Na4Se3S (No. 156); HSE06; calculated band-gap energy: 1.64 eV
rutile-type IrO2, +1% uniaxial strain along [110]; HSE06; calculated band-gap energy: 0.00 eV; vs experiment: unstrained IrO2 (rutile, P42/mnm): band gap = 0 eV (metallic, no gap)
RbScSe2 (No. 166); r2SCANh; calculated band-gap energy: 2.32 eV
BaS3 (No. 113), +1.5% biaxial strain in the (001) plane, other dimensions held; HSE06; calculated band-gap energy: 2.50 eV; vs experiment: BaS3 (P-421m): band gap = 2.51 eV (nanostructure, diffuse reflectance)